r²SCAN predicts that Ti3Ru [P4/mmm] has a volume per atom of 15.8 Å^3/atom.
HSE predicts that NdAlGe2 [P-3m1] has a volume per atom of 23.0 Å^3/atom.
PET-MAD-S 1.6 (machine-learned potential) gives Mg6Pt2Ag [P-3m1] a volume per atom of 17.6 Å^3/atom.
GGA-PBEsol gives ordered AgTe0.5S0.5 [Cmc2_1] a volume per atom of 23.6 Å^3/atom.
GGA-PBEsol predicts that Rb4BeP2 [R-3m] has a volume per atom of 34.9 Å^3/atom.
MS-PBEl gives La6CoRhC8 [P-1] a volume per atom of 17.4 Å^3/atom.
GGA-PBEsol gives NbCr3C4 [Pm-3m] a volume per atom of 9.2 Å^3/atom.
BEEF-vdW predicts that CaMg3Ti4O12 [Pm] has a volume per atom of 10.6 Å^3/atom.
GGA-PBEsol gives RhWO5 [Pmma] (remark: doubtful) a volume per atom of 11.3 Å^3/atom.
MS2 gives Sb4SiSe2S6 [R3m] a volume per atom of 26.5 Å^3/atom.
r²SCAN predicts that TiTaIn2 [P4/mmm] has a volume per atom of 19.1 Å^3/atom.
r²SCAN+rVV10 gives HfPtGe [Pnma] a volume per atom of 16.6 Å^3/atom.
PET-OMat-S (machine-learned potential) predicts that Pt3Si [Pnma] has a volume per atom of 15.2 Å^3/atom.
GGA-PBEsol predicts that Pd3Ni3AgAu2In6 [R3] has a volume per atom of 17.7 Å^3/atom.
MACE-MPA-0 (machine-learned potential) gives AcOBr (actinium oxybromide) [P4/nmm] a volume per atom of 23.3 Å^3/atom. In the lab, AcOBr (P4/nmm) shows a volume of 22.62 Å³/atom (diffraction).
PET-OMat-S (machine-learned potential) predicts that Mg2Pd3Sb [P-3m1] has a volume per atom of 17.1 Å^3/atom.
r²SCAN-L gives Hf2PtNiSi2 [R3m] a volume per atom of 17.4 Å^3/atom.
SevenNet-l3i5 (machine-learned potential) gives Zr3Fe2Rh [P4/mmm] a volume per atom of 16.6 Å^3/atom.
r²SCAN predicts that LaCu2SnSb [P4/nmm] has a volume per atom of 21.5 Å^3/atom.
r²SCAN predicts that Cs2SnBrClI2 [C2/m] has a volume per atom of 44.9 Å^3/atom.
r²SCAN gives Li2NiCu9 [P-3m1] a volume per atom of 11.4 Å^3/atom.
GGA-PBEsol predicts that SrPtZn [P4/nmm] has a volume per atom of 22.2 Å^3/atom.
SevenNet-0 (machine-learned potential) predicts that ordered CsRbTe0.25Se0.75 [I4mm] has a volume per atom of 50.1 Å^3/atom.
r²SCAN predicts that ordered Cs0.5Rb0.5Ag3Te0.5S1.5 [Cm] has a volume per atom of 32.1 Å^3/atom.